Computed values

When tetragonal Gd2N2O5Ta2 [I4_122, No. 98] is calculated with Meep, on r2SCAN with the gap of HSE06, the wire-grid PER at 193 nm is 37.6 dB and the optical transmission through the wire-grid polarizer (WGP) at 193 nm is 27 %.

We ran r²SCAN on cubic AlFe4Ru4Si7 [P-43m, No. 215] and found that its average volume per atom is 11.4 Å³/atom.

When orthorhombic MgO24Ti10W [Immm, No. 71] is calculated with r2SCAN with the gap of HSE06, with independent particles, the imaginary refractive index k of the film at 248 nm is 1.42 and the Re(ñ) of the film at 248 nm is 3.20.

We ran r²SCAN on a trigonal C2LiMgO3TaTi2(0001) slab [P3m1, No. 156] and found that its surface energy is 1.01 J/m².

We ran PBEsol+U on rhombohedral Ba3BiFeO12Ti3 [R3m, No. 160] and found that its ε∞ is 6.23, its frequency of the softest optical mode at the Brillouin-zone center is 60 cm^-1, its top of the phonon spectrum at Γ with the LO–TO correction applied is 764 cm^-1 and its mean wavenumber of the polar vibrational modes is 132 cm^-1.

We ran r²SCAN on TiNiB [Cmcm] and found that its density is 6.25 g cm⁻³, its signed distance to the hull of all other phases (positive above) is 68 meV atom⁻¹, its cohesive energy per atom is 5.89 eV per atom and its density of states at the Fermi energy is 0.56 per eV per atom.

When xenotime-type O4PSc (temperature: 300) is calculated with Boltzmann equation in r2SCAN, the avg. lattice thermal conductivity (LTC) at 300 K with the r2SCAN meta-GGA is 17.0 W/(m·K), the minimum principal component of κph(300 K) from the BTE at the r²SCAN level is 14.41 W/(m·K), the ratio of maximum to minimum directional lattice thermal conductivity at 300 K from the Boltzmann transport equation with the r2SCAN functional is 1.55, the average frequency-normalised phonon linewidth at 300 K (Boltzmann transport, r2SCAN) is 1.09 % and the fractional contribution of intermode tunnelling to κph at T = 300 K from the phonon Boltzmann equation in r2SCAN is 3.79 %.

We ran a fit to the RPA's screening (on r2SCAN's bands) on tetragonal BaO8Te3 [P4_2/m, No. 84] and found that its screening parameter μ is 1.39 Å⁻¹.

In experiments on O2Si (rutile (stishovite), P42/mnm), the highest zone-centre phonon is 967 cm⁻¹ (Raman scattering). When orthorhombic O2Si [Fddd, No. 70] is calculated with r²SCAN, the frequency of the highest optical mode at q = 0 neglecting LO–TO splitting is 1246 cm^-1, the relative contribution of the most intense infrared peak in the range 770–1250 cm⁻¹ to the total intensity of the whole spectrum is 22 %, the IR intensity of the strongest mode between 770 and 1250 cm⁻¹ is 549 km/mol per formula unit, the total IR intensity per unit volume between 770 and 1250 cm⁻¹ is 53.56 km/mol per Å³ and the wavenumber of the most intense infrared band in the 770–1250 cm⁻¹ region is 1078 cm^-1.

We ran full matrix elements in PBEsol, on HSE06's bands on triclinic BeHgSe5Zn3 [P1, No. 1] (carriers: electrons) and found that its μn computed using full matrix elements is 590 cm²/Vs.

When AlCTi2 MAX phase [P6_3/mmc, No. 194] is calculated with linear response in r2SCAN, the λe-ph is 0.16.

When rhombohedral Mo3P2Te2 [R3m, No. 160] (spin-orbit: if heavy) is calculated with the bands' velocities (r2SCAN, with PBEsol's spin-orbit correction), the unscreened free-carrier plasma energy (r2SCAN meta-GGA, any SOC correction included) is 2.75 eV.